DFT results

CsAg<sub>2</sub>I<sub>3</sub> in P-4m2, No. 115 by r2SCAN+rVV10 => volume 38.4 Å³ per atom [experiment: CsAg2I3 (Pnma): volume = 39.52 Å³/atom (diffraction)]
ordered Zr<sub>0.25</sub>Ti<sub>0.75</sub>Si<sub>2</sub> in Pmm2, No. 25 by r2SCAN meta-GGA => volume 14.8 Å³ per atom
PtIn6Ge2O9 in Fm-3m by r2SCAN meta-GGA => volume 14.3 Å³ per atom [experiment: volume = 14.14 Å³/atom (293 K, diffraction)]
Pt3Sn in I4/mmm by GGA-PBE => volume 16.8 Å³ per atom [experiment: Pt3Sn (Pm-3m): volume = 16.00 Å³/atom (diffraction)]
K4SeS2 in R-3m by r2SCAN meta-GGA => volume 31.7 Å³ per atom
boron oxyfluoride (BOF) in Pca2<sub>1</sub>, No. 29 by r2SCAN+D4 => volume 9.2 Å³ per atom
rubidium calcium niobate (RbCa<sub>2</sub>Nb<sub>3</sub>O<sub>10</sub>) in P4/mmm, No. 123 by HSE06 hybrid DFT => volume 14.3 Å³ per atom [experiment: volume = 13.88 Å³/atom (298 K, diffraction)]
MgGa<sub>4</sub> in I4/m, No. 87 by GGA-PBE => volume 19.0 Å³ per atom
Zr5ZnSb3 in P63/mcm by r2SCAN meta-GGA => volume 21.0 Å³ per atom
KMnO2 in Pmn21, no. 31 by GGA-PBEsol => volume 13.0 Å³ per atom
Zr<sub>3</sub>Os in I-42m, No. 121 by r2SCAN meta-GGA => volume 20.8 Å³ per atom
GdMgAu<sub>2</sub> in I4/mmm, No. 139 by r2SCAN+rVV10 => volume 20.7 Å³ per atom
BaCa<sub>2</sub>P<sub>2</sub> in P-3m1, No. 164 by r2SCAN+rVV10 => volume 30.5 Å³ per atom
Na2Fe3O6 in P-1 by r2SCAN meta-GGA => volume 11.4 Å³ per atom
W<sub>3</sub>P in I-42m, No. 121 by r2SCAN meta-GGA => volume 14.5 Å³ per atom
KBeSb in P-6m2 by r2SCAN meta-GGA => volume 27.8 Å³ per atom
Co2(SO4)(OH)4·H2O in C2/c by r2SCAN+rVV10 => volume 9.3 Å³ per atom
Ac<sub>2</sub>NiCoO<sub>6</sub> in R-3, No. 148 by PBE+U => volume 12.4 Å³ per atom
Mg5SeS4 in R-3m by r2SCAN+rVV10 => volume 18.0 Å³ per atom
Si<sub>5</sub>P<sub>4</sub> in I-4, No. 82 by r2SCAN meta-GGA => volume 19.7 Å³ per atom
Ac2ThO4Br2 in P-3m1 by r2SCAN+rVV10 => volume 22.2 Å³ per atom
CsNaPb<sub>3</sub>F<sub>8</sub> in Pm-3m, No. 221 by GGA-PBE => volume 19.0 Å³ per atom
BaNiPdAs<sub>2</sub> in I4/mmm, No. 139 by r2SCAN meta-GGA => volume 21.2 Å³ per atom
Na2Ca2Cu5O10 in C2/m by r2SCAN meta-GGA => volume 12.3 Å³ per atom
NaF<sub>2</sub> in P-1, No. 2 by r2SCAN+rVV10 => volume 12.8 Å³ per atom
CaMn2O4 in P21/m by r2SCAN+U+rVV10 => volume 12.2 Å³ per atom [experiment: CaMn2O4 (Pbcm): volume = 10.82 Å³/atom (20 K, diffraction)]
RhTeI in C2/m, No. 12 by r2SCAN+rVV10 => volume 28.2 Å³ per atom
LiCoF<sub>4</sub> in P2<sub>1</sub>2<sub>1</sub>2, No. 18 by r2SCAN+U => volume 10.4 Å³ per atom [experiment: LiCoF4 (P21/c): volume = 10.61 Å³/atom (diffraction)]
LiCo<sub>2</sub>F<sub>6</sub> in P1, No. 1 by r2SCAN+U => volume 11.3 Å³ per atom
LuScPtZn in P4/nmm, No. 129 by r2SCAN meta-GGA => volume 19.0 Å³ per atom
Cs<sub>2</sub>NaMnBr<sub>6</sub> in C2/m, No. 12 by r2SCAN+U => volume 34.5 Å³ per atom
LiZr2Tl in P4/mmm by r2SCAN meta-GGA => volume 20.7 Å³ per atom